DFT results

Within HSE06, Y2AgO2 (#69) is found to have an electronic DOS in a window of about ±0.4 eV centered on the Fermi energy of 0.158 states/eV per atom.
SnGe13 (#119) was studied in PBEsol, where its electronic DOS in a window of about ±0.4 eV centered on the Fermi energy equals 0.062 states/eV per atom, its arithmetic mean of the Voigt and Reuss shear moduli equals 43.03 GPa, its Young's modulus E in the Hill approximation equals 105.6 GPa, its single-crystal elastic constant C11 equals 125.7 GPa, its single-crystal elastic constant C12 equals 25.01 GPa and its single-crystal elastic constant C13 equals 42.91 GPa.
Ti3CuN2 (#194) was studied in PBEsol, where its electronic DOS in a window of about ±0.4 eV centered on the Fermi energy equals 0.629 states/eV per atom, its arithmetic mean of the Voigt and Reuss shear moduli equals 84.07 GPa, its Young's modulus E in the Hill approximation equals 220.4 GPa, its single-crystal elastic constant C11 equals 353.0 GPa, its single-crystal elastic constant C12 equals 119.9 GPa and its single-crystal elastic constant C13 equals 131.9 GPa.
YMoO3 (#62) was studied in PBEsol (remark: not the ground state), where its electronic DOS in a window of about ±0.4 eV centered on the Fermi energy equals 0.499 states/eV per atom, its spin polarization around the Fermi energy equals 26.24 % and its largest atomic spin magnetic moment equals 0.454 μB.
When unstrained MnGa4 (cubic PtHg4 type, Im-3m) is measured, the ordered moment is 0.8 μB (for Mn, 1.5 K, neutron powder diffraction). MnGa4 (#229) (biaxial ε_∥ = +1%, (111) plane) was studied in LDA, where its electronic DOS in a window of about ±0.4 eV centered on the Fermi energy equals 0.366 states/eV per atom and its largest atomic spin magnetic moment equals 1.419 μB.
Nb3MoW (Cmcm) was studied in HSEsol, where its electronic DOS in a window of about ±0.4 eV centered on the Fermi energy equals 0.706 states/eV per atom.
Within PBEsol+SOC, YRu2GeP (#107) is found to have an electronic DOS in a window of about ±0.4 eV centered on the Fermi energy of 0.395 states/eV per atom.
Lu2BiTe (#12) was studied in HSE06, where its electronic DOS in a window of about ±0.4 eV centered on the Fermi energy equals 0.363 states/eV per atom.
PdGa (#221) was studied in MS-PBEl, where its electronic DOS in a window of about ±0.4 eV centered on the Fermi energy equals 0.343 states/eV per atom.
TiWMo2Si8 (P4/mmm) was studied in PBEsol, where its electronic DOS in a window of about ±0.4 eV centered on the Fermi energy equals 0.234 states/eV per atom, its arithmetic mean of the Voigt and Reuss shear moduli equals 168.0 GPa, its Young's modulus E in the Hill approximation equals 394.6 GPa, its single-crystal elastic constant C11 equals 350.6 GPa, its single-crystal elastic constant C12 equals 143.5 GPa and its single-crystal elastic constant C13 equals 96.19 GPa.
Within HSE12, Pt2SSeTe2 (#8) is found to have an electronic DOS in a window of about ±0.4 eV centered on the Fermi energy of 0.191 states/eV per atom.
Within AM05, Sc3YAl8 (#156) is found to have an electronic DOS in a window of about ±0.4 eV centered on the Fermi energy of 0.600 states/eV per atom.